compound, symmetry, theory, modulus of elasticity in shear [GPa], Young's modulus E [GPa], measured
cubic NiSn2, "Fm-3m, #225", DFT (PBEsol), 36, 97, -
NdCo2AsN, Cmcm, r2SCAN meta-GGA, 86, 216, -
monoclinic Y4Ga2O9, "P2_1/c, #14", r2SCAN meta-GGA, 63, 163, -
CuFeO3, C2/m, r2SCAN+U, 46, 115, -
tetragonal CaRh4Ge2, "P4_2/mnm, #136", r2SCAN meta-GGA, 61, 163, -
orthorhombic BaFe2(P2O7)F2, "Pmmn, #59", r2SCAN+U, 36, 95, -
NaRhO2, P63/mmc, r2SCAN+rVV10, 65, 169, -
orthorhombic NaFeSnO4, "Pmc2_1, #26", r2SCAN+U, 76, 193, -
WC-type MoN, -, r2SCAN meta-GGA, 180.1, 465, MoN (P63mc): shear modulus 190 GPa (ultrasonic sound velocities)
tetragonal W4Mo5, "I4/mmm, #139", r2SCAN meta-GGA, 143, 368, -
hexagonal Rb2K12Se7, "P-6, #174", r2SCAN meta-GGA, 7, 19, -
tetragonal NaZn2InTe4, "I-4, #82", r2SCAN+rVV10, 12, 33, -
tetragonal Sr2RuN2, "I4/mmm, #139", r2SCAN meta-GGA, 39, 99, -
Pm4HgS2, Cmcm, r2SCAN+rVV10, 31, 82, -
monoclinic IrP2, "P2_1/c, #14", r2SCAN+U+rVV10, 145, 356, -
Y9In3N2, P-3m1, r2SCAN meta-GGA, 44, 109, -
monoclinic Tb2Mo2C3, "C2/m, #12", r2SCAN meta-GGA, 105, 259, -
monoclinic Y3Cu2Ge4, "C2/m, #12", r2SCAN meta-GGA, 60, 148, -
tetragonal KBaTa2O6, "P4/mmm, #123", r2SCAN meta-GGA, 118, 295, -
La2SiO5, C2/c, r2SCAN+rVV10, 46, 115, -
MgTi3N, Pm-3m, r2SCAN meta-GGA, 86, 216, -
tetragonal Ta4W3, "I4/mmm, #139", r2SCAN meta-GGA, 76, 206, -
MnBO3, C2/c, r2SCAN+U, 76, 196, -
cubic HfTi2N4, "Fd-3m, #227", r2SCAN meta-GGA, 89, 237, -
monoclinic Sr2ZnMoO6, "P2_1/c, #14", r2SCAN meta-GGA, 60, 159, -
trigonal Zr2TaC2, "P-3m1, #164", r2SCAN meta-GGA, 49, 134, -
Y3As2Se, Immm, r2SCAN meta-GGA, 56, 138, -
In3HfO6, R-3, r2SCAN meta-GGA, 44, 121, -
monoclinic Tl5Cd2Te5, "C2/m, #12", r2SCAN+rVV10, 10, 27, -
half-Heusler YNiSb, -, r2SCAN+rVV10, 63, 157, -
orthorhombic Mg6Rh5Cu, "Immm, #71", r2SCAN meta-GGA, 59, 153, -
KSr2TaO5, Immm, r2SCAN meta-GGA, 51, 132, -